{"compound": "InSc2Al4N7", "space_group": "R3m", "method": "PET-MAD-S 1.6 (machine-learned potential)", "stiffness matrix element C44 [GPa]": 46.28, "Poisson's ratio νH in the Hill approximation": 0.315, "polycrystalline longitudinal sound velocity [km/s]": 8.239, "isotropic aggregate VS [km/s]": 4.286, "θD from elastic constants [K]": 619.5}
{"compound": "InGaAl5Sb7", "space_group": "R3m", "method": "PET-OMAD-S (machine-learned potential)", "stiffness matrix element C44 [GPa]": 23.55, "Poisson's ratio νH in the Hill approximation": 0.267, "theoretical Vickers hardness (Hv, empirical model) [GPa]": 4.065, "polycrystalline longitudinal sound velocity [km/s]": 4.257, "isotropic aggregate VS [km/s]": 2.402, "θD from elastic constants [K]": 256.6}
{"compound": "Ga4Al3N4As3", "space_group": "R3m", "method": "PET-OMAD-S (machine-learned potential)", "stiffness matrix element C44 [GPa]": 32.26, "Poisson's ratio νH in the Hill approximation": 0.342, "theoretical Vickers hardness (Hv, empirical model) [GPa]": 5.444, "polycrystalline longitudinal sound velocity [km/s]": 5.519, "isotropic aggregate VS [km/s]": 2.706, "θD from elastic constants [K]": 363.4}
{"compound": "CaRuCoO6", "space_group": "P-31m", "method": "PET-OMat-S (machine-learned potential)", "stiffness matrix element C44 [GPa]": 30.75, "Poisson's ratio νH in the Hill approximation": 0.327, "polycrystalline longitudinal sound velocity [km/s]": 5.426, "isotropic aggregate VS [km/s]": 2.749, "θD from elastic constants [K]": 397.2}
{"compound": "TiCu2Al", "space_group": "Fm-3m", "method": "DFT (PBEsol)", "stiffness matrix element C44 [GPa]": 109.4, "Poisson's ratio νH in the Hill approximation": 0.311, "polycrystalline longitudinal sound velocity [km/s]": 6.077, "isotropic aggregate VS [km/s]": 3.184, "θD from elastic constants [K]": 448.2}
{"compound": "Nb2Co3Si", "space_group": "P63/mmc", "method": "PET-OMat-S (machine-learned potential)", "stiffness matrix element C44 [GPa]": 88.96, "Poisson's ratio νH in the Hill approximation": 0.273, "polycrystalline longitudinal sound velocity [km/s]": 6.446, "isotropic aggregate VS [km/s]": 3.604, "θD from elastic constants [K]": 509.9}
{"compound": "TiAg", "space_group": "P4/mmm", "method": "EAM (force field)", "stiffness matrix element C44 [GPa]": 44.89, "Poisson's ratio νH in the Hill approximation": 0.381, "polycrystalline longitudinal sound velocity [km/s]": 4.574, "isotropic aggregate VS [km/s]": 2.009, "θD from elastic constants [K]": 259.1}
{"compound": "SrCu4P3", "space_group": "P4/mmm", "method": "PET-OMat-S (machine-learned potential)", "stiffness matrix element C44 [GPa]": 48.67, "Poisson's ratio νH in the Hill approximation": 0.292, "polycrystalline longitudinal sound velocity [km/s]": 5.185, "isotropic aggregate VS [km/s]": 2.808, "θD from elastic constants [K]": 374.1}
{"compound": "A15 iron", "space_group": "Pm-3n", "method": "DFT (PBEsol)", "stiffness matrix element C44 [GPa]": 61.12, "maximum local spin moment [Bohr magnetons]": 2.131, "Poisson's ratio νH in the Hill approximation": 0.321, "polycrystalline longitudinal sound velocity [km/s]": 6.450, "isotropic aggregate VS [km/s]": 3.314, "θD from elastic constants [K]": 498.0, "lab value": "Fe (Im-3m): longitudinal speed of sound 5957 m/s (293 K), transverse speed of sound 3.11 km/s (polycrystal, 300 K), Debye temperature 477 K (calorimetric, limit T to 0 K); Fe (α): Poisson's ratio 0.29 (298 K, isotropic solid); Fe (γ (fcc)): ordered moment 0.7 μB (for Fe, precipitates in fcc copper, 1.5-4.6 K, neutron diffraction)"}
{"compound": "Li2MoSe4", "space_group": "Fd-3m", "method": "PBEsol+U", "stiffness matrix element C44 [GPa]": 11.44, "Poisson's ratio νH in the Hill approximation": 0.312, "polycrystalline longitudinal sound velocity [km/s]": 3.337, "isotropic aggregate VS [km/s]": 1.745, "θD from elastic constants [K]": 205.4}
{"compound": "Na3Ca3Sb2Bi", "space_group": "P-62m", "method": "PET-OMat-S (machine-learned potential)", "stiffness matrix element C44 [GPa]": 22.32, "Poisson's ratio νH in the Hill approximation": 0.236, "polycrystalline longitudinal sound velocity [km/s]": 3.782, "isotropic aggregate VS [km/s]": 2.224, "θD from elastic constants [K]": 236.6}
{"compound": "Ge3Si3C8", "space_group": "R3m", "method": "MACE-MPA-0 (machine-learned potential)", "stiffness matrix element C44 [GPa]": 107.7, "Poisson's ratio νH in the Hill approximation": 0.260, "theoretical Vickers hardness (Hv, empirical model) [GPa]": 17.18, "polycrystalline longitudinal sound velocity [km/s]": 8.909, "isotropic aggregate VS [km/s]": 5.078, "θD from elastic constants [K]": 762.4}
{"compound": "Ba2SrS3", "space_group": "P-3m1", "method": "PET-OMAD-S (machine-learned potential)", "stiffness matrix element C44 [GPa]": 35.39, "Poisson's ratio νH in the Hill approximation": 0.267, "polycrystalline longitudinal sound velocity [km/s]": 4.388, "isotropic aggregate VS [km/s]": 2.474, "θD from elastic constants [K]": 263.5}
{"compound": "Mn3Co4Pd", "space_group": "P-4m2", "method": "PET-OMat-S (machine-learned potential)", "stiffness matrix element C44 [GPa]": 98.85, "Poisson's ratio νH in the Hill approximation": 0.277, "polycrystalline longitudinal sound velocity [km/s]": 5.378, "isotropic aggregate VS [km/s]": 2.985, "θD from elastic constants [K]": 433.5}
{"compound": "Hg3Zn2S5", "space_group": "R3m", "method": "PET-MAD-S 1.6 (machine-learned potential)", "stiffness matrix element C44 [GPa]": 16.97, "Poisson's ratio νH in the Hill approximation": 0.360, "polycrystalline longitudinal sound velocity [km/s]": 3.691, "isotropic aggregate VS [km/s]": 1.728, "θD from elastic constants [K]": 202.7}
{"compound": "Cd5HgSe4Te2", "space_group": "P3m1", "method": "Stillinger-Weber (force field)", "stiffness matrix element C44 [GPa]": 22.24, "Poisson's ratio νH in the Hill approximation": 0.288, "polycrystalline longitudinal sound velocity [km/s]": 3.600, "isotropic aggregate VS [km/s]": 1.965, "θD from elastic constants [K]": 210.6}